beta-cristobalite SiO2 [No. 122] by PBE0@PBE → computed E_g 8.40 eV [measured: SiO2 (amorphous, fused silica): band gap = 8.9 eV]
Zr3TiNi4Sn4 [P-43m] by GGA-PBEsol → computed E_g 0.47 eV
SrMg2Sb2 [No. 164], (0001) in-plane biaxial strain of +1% by HSE06@PBE → computed E_g 1.38 eV
VTiC [No. 160] by rev-vdW-DF2 → computed E_g 0.00 eV
TiSiC2 [P-4m2], +1% biaxial strain in the (110) plane by rSCAN → computed E_g 0.73 eV
ordered AlP0.5Sb0.5 [No. 115], +1.5% [001] uniaxial strain by LDA → computed E_g 0.47 eV
B1 CsCl by GW (G₀W₀@PBE) → computed E_g 7.55 eV [measured: CsCl (CsCl type, Pm-3m): band gap = 8.3 eV (mostly low-temperature values)]
B1 NbC, at 7.5 GPa by GGA-PBE → computed E_g 0.00 eV [measured: NbC (Fm-3m) at ambient pressure: band gap = 0 eV (a metal, no gap)]
ScInGaN3 [P3m1] by rSCAN → computed E_g 2.06 eV
AgMo [No. 129] by LDA → computed E_g 0.00 eV
TaTiSi [No. 156] by WC → computed E_g 0.00 eV
ordered Sc0.5Al0.5N [No. 123], -1.5% [110] uniaxial strain by LDA → computed E_g 0.50 eV